| Formula | Symmetry | Case | Theory | Remark | Result |
|---|---|---|---|---|---|
| TiNbP | Pnma | no spin | r²SCAN+rVV10 | - | E_form -1.12 eV per atom |
| Y2Ir | Pnma | (001) surface plane | r²SCAN | on (001), next to Ir and Y | ΔE‡_diss(N2*, r²SCAN) 1.19 eV; E_FS(N2 dissociation, adjacent fragments, r²SCAN) -1.64 eV |
| KAgMg2F6 | P4/mmm | - | a hybrid's calculation of manganese's light (HSE06 ΔSCF on r²SCAN+U's structure, scaled to measurement) | - | Mn²⁺ emission energy 2.078 eV |
| 1:2 ordered perovskite barium magnesium tantalate | - | - | r²SCAN+rVV10 | - | E_form -3.38 eV per atom |
| Ta2AlC MAX phase | P63/mmc | (10-11) surface | r²SCAN | - | specific surface energy 2.52 J m⁻² |
| SmP3O9 (samarium metaphosphate) | C2221 | - | the study of doping limits (r²SCAN, against HSE06's band edges) | - | p-type doping limit relative to the valence band maximum 0.96 eV |
| Zn2WO4 | C2/c | - | r²SCAN+U | - | net magnetic moment μ 0.00 Bohr magnetons per atom |
| KNaSiF6 (potassium sodium hexafluorosilicate) | Pnma | (001) surface plane | r²SCAN+rVV10 | the crystal distorts in a learned potential | semilocal EA 0.01 eV; semi-local DFT ionization potential (IP) 8.28 eV |
| wolframite-type gallium tantalate | - | - | HSE | - | cell volume per atom 10.6 Å³/atom |
| Mn3Fe9Co | P1 | (02-3) surface plane | r²SCAN | - | specific surface energy 2.45 J m⁻² |
| TlGa15Ge8S8 | C2 | (011) surface plane | r²SCAN | - | specific surface energy 0.68 J m⁻² |
| B2 RuGa | Pm-3m | - | r²SCAN+rVV10 | - | bulk modulus K 234 GPa |